Computed values

MgZnO2 (C2/m), neutral Zn vacancy, 48-atom cell by PBEsol => average outward displacement of the defect's nearest neighbors 0.135 Å, displacement d_max of the most displaced host atom 0.163 Å
spinel Sn3N4 (Fd-3m, No. 227), neutral Sn vacancy (V_{Sn}) (6-fold site), cell size N_atoms = 28 by PBEsol => maximum local spin moment 0.404 Bohr magnetons
beta-Si3N4 (P63/m, No. 176) by revPBE+D3(BJ) => ΔHf -1.18 eV/atom; vs experiment: formation enthalpy -828 kJ/mol (powder, 298.15 K, fluorine combustion calorimetry)
hexagonal RbMnBr3(10-10) slab (P63/mmc, No. 194), 6.6 Å slab by PBE => E_surf 0.07 J m-2
rhombohedral ordered ZnS0.5Se0.5 (R3m, No. 160), neutral Se-on-S antisite defect (Se_{S}), cell size N_atoms = 28 by PBE => average outward displacement of the defect's nearest neighbors 0.089 Å, displacement d_max of the most displaced host atom 0.092 Å
monoclinic MgZn3S3Se(010) slab (Cm, No. 8), 7.8 Å slab by PBEsol => IP 6.16 eV
A15 Ti3Ir (Pm-3n, No. 223), Pd-on-Ir substitution (Pd_{Ir}), 1-in-8 replacement by PBEsol => density of states N(E) averaged over approximately EF ± 0.4 eV 1.331 states/eV per atom
cinnabar (HgS) (P3221), (10-10) surface, 11.9 Å film by LDA => IP 6.12 eV; vs experiment: HgS (phase not stated): ionisation energy 5.9 eV (photoelectric threshold)
WTe2, ultrathin sheet by HSE06 => IP 5.01 eV
FeCo3B2 (Fmm2), Ru substituting for Fe, 1 in 6 by r²SCAN => density of states N(E) averaged over approximately EF ± 0.4 eV 0.591 states/eV per atom, spin polarization P close to the Fermi level -54.31 %, total spin magnetic moment of the cell 37.99 Bohr magnetons, maximum local spin moment 2.668 Bohr magnetons
hexagonal NbOSe (P63mc, No. 186), ultrathin sheet, 2L by r²SCAN (remark: doubtful) => WF 5.40 eV
tetragonal ordered Ga0.8Al0.2P(100) slab (I-4m2, No. 119), 5.8 Å slab by MACE-MPA-0+D3(BJ) (machine-learned potential) => E_surf 1.02 J m-2